CuAu7 (space group Fmmm) was studied in DFT (r2SCAN), where its bulk elastic modulus equals 154 GPa.
Within HSE06+D3, BNH5F (space group Cmc21) (remark: doubtful: two programs disagree under rev-vdW-DF2) is found to have an a-axis lattice constant of 6.943 angstrom.
Within DFT (r2SCAN), NiHf3N (space group Cmcm) is found to have an average volume per atom of 15.5 Å^3/atom.
ZnNiCoTi (space group F-43m) was studied in hybrid DFT (HSE06), where its formation energy per atom equals -0.20 eV per atom.
ZnSeO4 (zinc selenate) (space group I41/a) (on the lattice of ZnMoO4) was studied in hybrid DFT (HSE06), where its calculated bandgap equals 3.40 eV.
Zn4CuAu (space group C2/m) was studied in PET-OMAD-S (machine-learned potential), where its lowest zone-center optical phonon frequency (negative if imaginary) equals 86.52 cm⁻¹.
ZrB12 (zirconium dodecaboride) (space group Fm-3m) was studied in DFT (r2SCAN), where its lowest zone-center optical phonon frequency (negative if imaginary) equals 195.9 cm⁻¹.
Ca2MgNi4Ga3 (space group P-4m2) was studied in r2SCAN-L, where its calculated bandgap equals 0.00 eV.
GaAlCo2Ir2Ca4 (space group C2) was studied in MACE-MPA-0 (machine-learned potential), where its lowest zone-center optical phonon frequency (negative if imaginary) equals 61.38 cm⁻¹.
Pb2HgBa4 (space group R-3m) was studied in DFT (r2SCAN), where its formation energy per atom equals -0.73 eV per atom.
Within HSEsol, cubic perovskite potassium tantalate is found to have a calculated E_g^dir of 4.064 eV. As measured, it has a smallest direct gap of 4.15 eV (295 K, spectroscopic ellipsometry).
CoTa (space group P4/mmm) was studied in DFT-LDA, where its average volume per atom equals 13.3 Å^3/atom.
LaCuAl (space group P-6m2) (on the lattice of LaPdAl) was studied in hybrid DFT (HSE06), where its near-Fermi-level density of states (DOS, window half-width ≈ 0.2 eV) equals 0.843 states/eV per atom and its mean Fermi velocity ⟨v_F⟩ equals 3.663 10⁵ m/s.
TaF4 (tantalum tetrafluoride) (space group I4/mmm) was studied in hybrid DFT (HSE06), where its near-Fermi-level density of states (DOS, window half-width ≈ 0.2 eV) equals 0.243 states/eV per atom.
Within DFT-LDA, Ge2SnC2 (space group Imm2) is found to have a near-Fermi-level density of states (DOS, window half-width ≈ 0.2 eV) of 0.198 states/eV per atom.
Within rev-vdW-DF2, CdN3 (space group P21/c) (at 12 GPa) is found to have an average volume per atom of 12.2 Å^3/atom.
Within MACE-MPA-0 (machine-learned potential), LuNaTe2 (space group P63/mmc) is found to have a bulk elastic modulus of 27 GPa.
TiSnPtSe6 (space group P3m1) (-1% uniaxial strain along [1-100]) was studied in r2SCAN+D3(BJ), where its E_onset (α = 10 μm⁻¹) equals 1.342 eV, its optical reflectivity at a wavelength of 589 nm equals 43.98 %, its n at 589 nm equals 3.806, its absorption index k at 589 nm equals 2.019, its n at 193 nm equals 2.332 and its absorption index k at 193 nm equals 2.032.
Within TASK, Ge3Si3C2 (space group Pmm2) (-3.6% uniaxial strain along [001]) is found to have a median optical excitation energy of 5.211 eV.
As4Te3S3 (space group Cm) was studied in MACE-MPA-0+D3(BJ) (machine-learned potential), where its average volume per atom equals 25.4 Å^3/atom.
Within DFT (r2SCAN), Ni2PtCo3 (space group P2/m) (+1.5% uniaxial strain along [010]) is found to have a total magnetic moment per atom of 1.28 Bohr magnetons per atom.
Within hybrid DFT (HSE06), Fr2PdH4 (space group I4/mmm) is found to have a bulk elastic modulus of 11 GPa.
TiMn2CoO6 (space group R3) was studied in hybrid DFT (HSE06) (remark: doubtful), where its m_h* (harmonic average over directions) equals 4.628 m₀.
Within DFT (r2SCAN), Ti2VIr2CoAl2 (space group I-4) is found to have a total magnetic moment per atom of 0.50 Bohr magnetons per atom.
CN (space group Pnnm) was studied in DFT (PBEsol), where its bulk elastic modulus equals 356 GPa. Experiment gives it a bulk modulus of 365 GPa (single crystal, single-crystal XRD on decompression).
Within DFT (r2SCAN), wurtzite zinc oxide (space group P63mc) (+0.75% shear strain between [11-20] and [1-100]) is found to have a m_h* (harmonic average over directions) of 0.579 m₀, a strain energy E_s of 0.101 meV/atom and a shear stress of 0.318 GPa. In the lab, unstrained ZnO (wurtzite, P63mc) shows a hole mass of 0.59 m_e.
Within hybrid DFT (HSE06), SnZrBa2O6 (space group P4/mmm) is found to have a calculated E_g^dir of 4.290 eV. Measurements on BaZr0.5Sn0.5O3 (alloy, Pm-3m) find a band gap of 4.2 eV (UV-vis diffuse reflectance at room temperature).
Ga2Al2N3P (space group Cm) was studied in PET-OMat-S (machine-learned potential), where its Voigt–Reuss–Hill shear modulus equals 75.53 GPa, its Young's modulus E in the Hill approximation equals 190.0 GPa, its Hill-averaged Poisson ratio equals 0.258, its theoretical Vickers hardness (H_v, empirical model) equals 11.40 GPa, its longitudinal wave velocity of the polycrystalline aggregate equals 7.473 km s⁻¹ and its polycrystalline transverse sound velocity equals 4.268 km s⁻¹.
Al6VTa (space group Cmmm) (+2% biaxial strain in the (010) plane, other dimensions held) was studied in DFT (r2SCAN), where its near-Fermi-level density of states (DOS, window half-width ≈ 0.4 eV) equals 0.209 states/eV per atom and its direction-averaged in-plane stress σ_ip (positive for tension) equals 6.593 GPa.
Ru3Rh3Al2 (space group Pmmm) was studied in DFT (r2SCAN), where its mass density equals 10.09 g cm⁻³, its average nearest-neighbor distance ⟨d_NN⟩ equals 2.631 angstrom, its a-axis lattice constant equals 3.719 angstrom, its cell length b equals 3.723 angstrom, its lattice parameter c equals 7.916 angstrom and its average distance from the Ru site to its 12 nearest neighbors equals 2.691 angstrom.
Within DFT-LDA, RhCo (space group P4/nmm) is found to have a total magnetic moment per atom of 0.75 Bohr magnetons per atom.
Within hybrid DFT (HSE06), SrHfO3 (strontium hafnate) (space group Cmcm) (+1% uniaxial strain along [100]) is found to have an average volume per atom of 21.0 Å^3/atom.